Computed values

W2CO in P-6m2; SevenNet-0 (machine-learned potential); mean atomic volume: 11.4 A^3/atom
orthorhombic Ti2NbN3 in Pmmm, #47; PET-MAD-S 1.6 (machine-learned potential); formation energy per atom: -1.71 eV per atom
hexagonal ordered W0.5Mo0.5SeTe in P-6m2, #187; PBE+D3(BJ); elastic tensor component C13: 14.45 GPa; elastic tensor component C33: 69.45 GPa; elastic tensor component C44: 26.92 GPa; Hill-averaged Poisson ratio: 0.184
LiIn3O2 in R-3m; SevenNet-l3i5 (machine-learned potential) (remark: doubtful: it relaxed to a cell whose proportions differ from the given one's by over 8%; without LO-TO splitting); highest phonon wavenumber at q = 0 (without LO–TO splitting): 786 cm⁻¹
orthorhombic Fe2PtPd in Cmmm, #65, pressure: 8 GPa; LDA (VWN); magnetic moment: 1.56 μ_B/atom
orthorhombic YScAlN3 in Imm2, #44; AM05 (remark: doubtful); CBM effective mass: 0.28 m0
trigonal HgPbSe2 in P3m1, #156; r2SCAN (remark: without LO-TO splitting); highest phonon wavenumber at q = 0 (without LO–TO splitting): 167 cm⁻¹
orthorhombic ZrGeTe4 in Cmc21, #36, -3.6% [001] uniaxial strain; PBE0@PBE; calculated band gap: 1.38 eV [experimental value: ZrGeTe4 (Cmc21): optical gap = 0.5 eV (roughly, an indirect gap, at room temperature, from a Tauc plot, on bulk flakes)]
cubic LiAg2Ge in Fm-3m, #225; PBEsol; a: 6.300 Å; volumetric mass density: 7.843 g/cm³; ⟨d_NN⟩: 2.728 Å [experimental value: a = 6.326 Å (diffraction)]
rhombohedral ordered Ge0.1Si0.9 in R3m, #160, +1.6% [0001] uniaxial strain; PBEsol; mean atomic volume: 20.5 A^3/atom
Pt; PBEsol; density of states N(E) averaged over approximately E_F ± 0.2 eV: 1.766 states/eV per atom; average Fermi velocity: 4.373 10⁵ m/s; melting temperature: 1809 K [experimental value: melting point = 1773.5 °C, or 2046.7 K (fcc)]
rhombohedral ordered In0.75Ga0.25As in R3m, #160; rev-vdW-DF2; calculated band gap: 0.00 eV [experimental value: In0.75Ga0.25As (alloy, F-43m): band gap = 0.57 eV (12 K, band-to-band photoluminescence peak)]
trigonal InGa2As3 in P3m1, #156, (10-10)-plane biaxial strain: +1.6%, cell clamped out of plane; PBEsol (remark: doubtful: the gap is so narrow that the bands may be crossed or inverted); calculated band gap: 0.02 eV
SnSi2 in I-4m2, +1.6% biaxial strain in the (110) plane; r2SCAN; a: 4.114 Å; c-axis length: 17.79 Å; volumetric mass density: 3.859 g/cm³; ⟨d_NN⟩: 2.509 Å; minimum distance from Sn to its nearest neighbors: 2.585 Å; longest Sn bond length in the first coordination shell: 2.595 Å
hexagonal Ni2Ge in P63/mmc, #194, using the Pd2Ge cell parameters; PBE; ⟨d_NN⟩: 2.611 Å; Ni-site bond distance averaged over the first neighbor shell: 2.801 Å
orthorhombic Li3AsO4 in Pmn21, #31, -1.2% [001] uniaxial strain; HSE06@PBE; calculated smallest valence-to-conduction band gap at the same k-point: 6.245 eV
tetragonal ordered Hf0.5Zr0.25Ti0.25O2 in P-42m, #111, under biaxial strain of -3% in the (001) plane; PBE; mean atomic volume: 10.6 A^3/atom
GeSe, nanosheet, in-plane strain: -3%, biaxial; HSEsol (remark: doubtful: the k-points may have missed a band edge, or a crossing of bands); calculated band gap: 0.74 eV
tetragonal NaBe2Ge2 in P4/nmm, #129; PBE+D3 (remark: doubtful); density of states N(E) averaged over approximately E_F ± 0.2 eV: 0.249 states/eV per atom
trigonal ordered Ge0.375Si0.625 in P3m1, #156, shear strain of +5.4% between the [1-100] and [11-20] directions; Tersoff (force field); energy relative to the unstrained structure: 10.37 meV atom⁻¹; σ_shear: 2.910 GPa
rhombohedral ordered In1.5Ga0.5O3 in R3, #146, under biaxial strain of +1.6% in the (10-10) plane; PBE (remark: doubtful); hole conductivity effective mass (directional harmonic mean): 1.495 m0
tetragonal Li2ZnSnSe4 in I-4, #82; PBE; calculated smallest valence-to-conduction band gap at the same k-point: 1.499 eV [experimental value: Li2ZnSnSe4 (monoclinic, Pc): band gap = 2.0 eV]
cubic Cs2AgSbBr6 in Fm-3m, #225, using the Cs2AgSbI6 cell parameters; r2SCAN; CBM effective mass: 0.29 m0
Pb2Sn2I7Br, sheet, +2% biaxial strain in its plane; HSE06; electron affinity: 4.02 eV